C8H6Cl2N2 (Pca2_1) by r2SCAN+D3(BJ) (remark: doubtful) -> lattice constant a 13.71 Å; vs measured: a = 13.934, b = 5.64, c = 10.359 Å (293 K, diffraction, on the paper's own axes)
Ba3Sn2O7 (Cmmm) by MACE-MPA-0 (machine-learned potential) -> formation energy -2.34 eV/atom
CrFe2Rh (I-4m2) by PBEsol+DMFT -> largest lasting moment of a d shell in the paramagnet 1.174 μB, largest instantaneous moment of a d shell 2.240 μB, mass enhancement of the quasiparticles 2.298
Co4Nb8Sb3Sn (Cm) by PET-OMat-S (machine-learned potential) -> volume 17.7 Å³/atom
Nb2Pb (I4/mmm) by r2SCAN -> bulk modulus 149 GPa
diamond cubic tin, +3% shear deformation between [001] and [110] by OFR2 -> density of states within about 0.2 eV of the Fermi level 0.045 states/eV per atom, energy relative to the unstrained cell 4.029 meV/atom, shear stress 0.854 GPa
InNiY (P-62m), +2% biaxial strain parallel to (10-10) by OFR2 -> theoretical band gap 0.00 eV
carbon dioxide (CO2) (R-3c), P = 2 GPa by PET-OMAD-S+D3(BJ) (machine-learned potential) -> lowest optical phonon at the zone centre (negative if imaginary) 34.54 cm⁻¹
CuF6Ge (P3) by r2SCAN -> density 4.396 g/cm³, mean distance to the nearest neighbour 1.824 Å, lattice constant a 4.949 Å, lattice constant c 13.37 Å
AgGaPdZn (F-43m) by r2SCAN -> density of states within about 0.2 eV of the Fermi level 0.274 states/eV per atom, mean Fermi velocity 12.15 10⁵ m/s, shear modulus (Hill average) 28.51 GPa, Young's modulus (Hill average) 79.74 GPa, elastic constant C11 142.2 GPa, elastic constant C12 125.6 GPa
PbS5Sn4 (R-3m) by vdW-DF (remark: doubtful: it includes the strain energy of another functional's geometry) -> formation energy -0.61 eV/atom
elpasolite Cs2F6GaK, uniaxial strain ε = +1% along [001] by HSE06 -> volume 18.7 Å³/atom
BaIn6Pb2 (P4/mmm) by r2SCAN -> density 7.523 g/cm³, mean distance to the nearest neighbour 3.268 Å, mean distance from the Pb site to its 5 nearest neighbours 3.169 Å
C4Cr2MoTa (Pmm2), ordered, space group Pmm2, 44% unlike pairs by r2SCAN -> volume 9.7 Å³/atom
CoGeMn (P6_3/mmc) by v2-sregTM -> net magnetic moment 1.06 μB/atom; vs measured: net moment 0.927 μB/atom
CoTaTi (Fmmm), +1.5% biaxial strain parallel to (010) by PET-MAD-S 1.6 (machine-learned potential) -> volume 15.1 Å³/atom
Ni4Co2AuIn3 (Pm) by PBEsol -> shortest distance from Co to its first shell of neighbours 2.335 Å, longest distance from Co to its first shell of neighbours 3.097 Å
Co3Cr (Pmmm) by r2SCAN (remark: doubtful) -> volume 10.9 Å³/atom
Ag3PS4 (Pmn21), -1.2% uniaxial strain along [010] by PBEsol -> hole mass (harmonic mean over directions) 0.758 m_e, energy relative to the unstrained cell 0.304 meV/atom, uniaxial stress, positive in tension -0.392 GPa
CGeSi8 (R3m) by HSE06 -> volume 18.4 Å³/atom
Ag2GeHgSe4 (Pmn2_1), -1% biaxial strain parallel to (001) by PET-OMat-S (machine-learned potential) -> volume 27.2 Å³/atom
AlGaV2O8 (Cm) by LDA -> theoretical band gap 2.21 eV
AgBrSrTe (P4/nmm) by PBEsol+D3(BJ) (remark: without LO-TO splitting) -> highest zone-center phonon frequency 181 cm-1
Fe2OsP4Ru (Pm) by r2SCAN -> formation energy -0.43 eV/atom